Calculated properties

At the DFT-PBEsol level, Ge4SnSSe4 [R3m] (+1.5% uniaxial strain along [1-100]) shows a ΔE vs. the undeformed cell of 1.081 meV atom⁻¹ and a uniaxial stress (tension positive) of 0.914 GPa.
According to DFT (LDA), Hf₂Nb₂CN₃ [#47] has an average volume per atom of 11 Å^3/atom.
At the r²SCAN+D3(BJ) level, HgGaF₄ [#2] (remark: doubtful) shows a me* of 0.72 m₀.
According to DFT-PBEsol, CaBiSbTiO₆ [#146] (remark: doubtful: the cell and its end members may not have kept one structure) has a ΔE_mix vs. R3 CaBi₂TiO₆ and R3 CaSb₂TiO₆ of 23.25 meV atom⁻¹.
According to Stillinger-Weber (force field), ZnHg₂S₃ [#9] has an average volume per atom of 23 Å^3/atom.
According to DFT-HSE06, Lu₃Zr [#221] has a K0 of 48 GPa.
At the PBEsol+U level, MgZnO₂ [#166] shows a calculated energy gap of 2.9 eV. In the lab, MgZnO2 (alloy, P63mc) shows a band gap of 4.5 eV (film).
According to r²SCAN+D3(BJ), MgSc₂SiN₄ [#121] has a static dielectric constant ε0 of 11.